{"compound": "Hf2PdIr", "space_group": "Fm-3m", "system": "on the lattice of Hf2MnIr", "method": "LDA", "density of states within about 0.2 eV of the Fermi level [states/eV per atom]": 0.723}
{"compound": "Rb2NaLiTe2", "space_group": "P-4m2, tetragonal", "method": "GGA-PBEsol", "calculated smallest direct gap [eV]": 2.139}
{"compound": "MnRuNiAl", "space_group": "F-43m, cubic", "method": "HSE06", "density of states within about 0.2 eV of the Fermi level [states/eV per atom]": 0.350, "spin polarisation near the Fermi level [%]": 26.37, "shear modulus (Hill average) [GPa]": 96.00, "Young's modulus (Hill average) [GPa]": 241.0, "elastic constant C11 [GPa]": 258.3, "elastic constant C12 [GPa]": 116.7}
{"compound": "MgIn2HfO6", "space_group": "R3, rhombohedral", "system": "-3% [11-20] uniaxial strain", "method": "HSE06", "calculated smallest direct gap [eV]": 4.258, "energy relative to the unstrained cell [meV/atom]": 6.987, "uniaxial stress, positive in tension [GPa]": -6.004}
{"compound": "rhombohedral perovskite LaCuO3", "system": "-1.2% [0001] uniaxial strain", "method": "LDA", "density of states within about 0.2 eV of the Fermi level [states/eV per atom]": 0.271}
{"compound": "AlGe2Sb", "space_group": "I-42d", "system": "+1.6% biaxial strain in the (001) plane", "method": "LAK", "energy relative to the unstrained cell [meV/atom]": 4.360, "mean in-plane stress, positive in tension [GPa]": 1.537}
{"compound": "Ti2C", "space_group": "Fd-3m", "method": "r²SCAN", "density [g/cm³]": 4.457, "mean distance to the nearest neighbour [Å]": 2.105, "lattice constant a [Å]": 8.628, "mean distance from the Ti site to its 3 nearest neighbours [Å]": 2.105, "expt.": "a = 8.6 Å (ordered carbon vacancies, 33 at.% C)"}
{"compound": "LuCuSe2", "space_group": "R-3m", "method": "LDA", "lowest optical phonon at the zone centre (negative if imaginary) [cm⁻¹]": 56.92}
{"compound": "cubic TiC", "system": "+1% [111] uniaxial strain", "method": "GGA-PBEsol", "lowest optical phonon at the zone centre (negative if imaginary) [cm⁻¹]": 532.0}
{"compound": "SrSiO3", "space_group": "Pm-3m", "system": "-1.5% uniaxial strain along [110]", "method": "r²SCAN", "volume [Å³/atom]": 10, "expt.": "unstrained SrSiO3 (C2/c): volume 14.92 Å³/atom (293 K, diffraction)"}
{"compound": "Heusler LuPd2Sn", "method": "LDA", "density of states within about 0.2 eV of the Fermi level [states/eV per atom]": 0.441, "mean Fermi velocity [10⁵ m/s]": 5.598}
{"compound": "SrAlO3", "space_group": "Pm-3m", "system": "+1.5% shear strain between [110] and [001]", "method": "HSE06", "lowest optical phonon at the zone centre (negative if imaginary) [cm⁻¹]": 196.2}
{"compound": "BaSbO3", "space_group": "C2/m", "method": "HSE06", "remark": "doubtful", "electron effective mass [m_e]": 0.29}
{"compound": "Ti2NbGa", "space_group": "Fm-3m, cubic", "method": "GGA-PBEsol", "volume [Å³/atom]": 16}
{"compound": "InGa2Al2P5", "space_group": "I-4m2, tetragonal", "method": "TASK", "calculated band gap [eV]": 2.2}
{"compound": "GaAlPSb", "space_group": "Pmc21", "method": "HISS+SOC", "calculated band gap [eV]": 1.2}